Calculated properties

Compound & Space group & Case & Functional & Remark & Calculated band gap [eV] & expt. \\
\hline
Cd1 S6 Zn5 & P3m1 & - & PBE0@PBE & - & 3.34 & - \\
Hf1 S4 Sn1 & Cmmm & ε$_{biax}$ = +1.5% in the (001) plane, all other strains zero & DFT-PBEsol & - & 0.00 & - \\
S3 Sb2 & C2/m & uniaxial ε_[100] = -4.5%, ε$_{⊥}$ = 0 & PBE0@PBE & - & 1.80 & unstrained S3 Sb2 (Pnma): band gap = 1.63 eV (300 K, direct) \\
Cd2 S2 Se1 Zn1 & P3m1 & applied [0001]–[1$\bar{1}$00] shear of +4.5% & HSE06@PBE & - & 1.42 & - \\
ordered Hf$_{0.75}$Ti$_{0.25}$N & P2$_{1}$/m & ε$_{biax}$ = +2.4% in the (100) plane, all other strains zero & DFT-PBEsol & - & 0.00 & - \\
SrCaAsI & Pmm2 & - & AM05 & - & 0.73 & - \\
Ge2Au2Te5 & P-3m1 & on the lattice of Ge2Ga2Te5 & rVV10 & - & 0.00 & - \\
cubic perovskite SrTiO$_{3}$ & - & +2% [110] uniaxial strain & GW (G0W0@PBE) & - & 3.22 & unstrained SrTiO3 (Pm-3m): band gap = 3.2 eV (298 K) \\
Bi1 Sb1 Te3 & - & two-dimensional (2D) nanosheet, biaxial strain ε$_{∥}$ = +2.4% & PBEsol+D3 & - & 0.55 & - \\
C2 Ge2 Pb3 Sn1 & Pmm2 & - & DFT-PBE & - & 0.00 & - \\
Cl3 K1 Pb1 & Pm$\bar{3}$m & - & DFT-PBE & - & 1.97 & - \\
Ga2AlAs3 & Imm2 & - & GLLB-SC & - & 1.73 & - \\
InGaTe2 & I222 & - & HSE06@PBE & doubtful: the step to a band edge, which was taken from another method's bands, may not hold here & 0.47 & - \\
CsI & Fm-3m & - & DFT-PBE & - & 3.86 & CsI (Pm-3m): band gap = 6.2 eV \\
N1 Na3 & P6$_{3}$/mmc & - & DFT-HSE06 & - & 0.15 & - \\
CoZrP2 & P4/nmm & +2% uniaxial strain along [001] & revPBE & - & 0.00 & - \\
Au1 Cu1 Pd2 Sn2 & P$\bar{3}$m1 & external pressure of 10 GPa & optB88-vdW & - & 0.00 & - \\
Li9 N1 P2 & R$\bar{3}$m & ε$_{biax}$ = +3% in the (10$\bar{1}$0) plane, all other strains zero & optB86b-vdW & - & 1.01 & - \\
Al2 Mg3 N4 & C2/c & -2.25% biaxial strain parallel to (010) & GLLB-SC & - & 5.11 & - \\
Al6 C10 Hf3 Ta3 & P$\bar{3}$m1 & - & DFT-PBEsol & - & 0.00 & - \\
B1 La1 N1 Ni1 & P4/nmm & -1.5% biaxial strain parallel to (100) & DFT-PBE & - & 0.00 & unstrained B1 La1 N1 Ni1 (P4/nmm): band gap = 0 eV (a metal, no gap) \\
Br1 Cl2 K3 & P$\bar{3}$m1 & - & PBE0 & - & 6.57 & - \\
Ge1 Pd2 Pt2 Si3 & Pm & external pressure of 20 GPa & DFT (LDA) & - & 0.00 & - \\
Cd1 Cu2 & P6$_{3}$/mmc & - & SCAN & - & 0.00 & - \\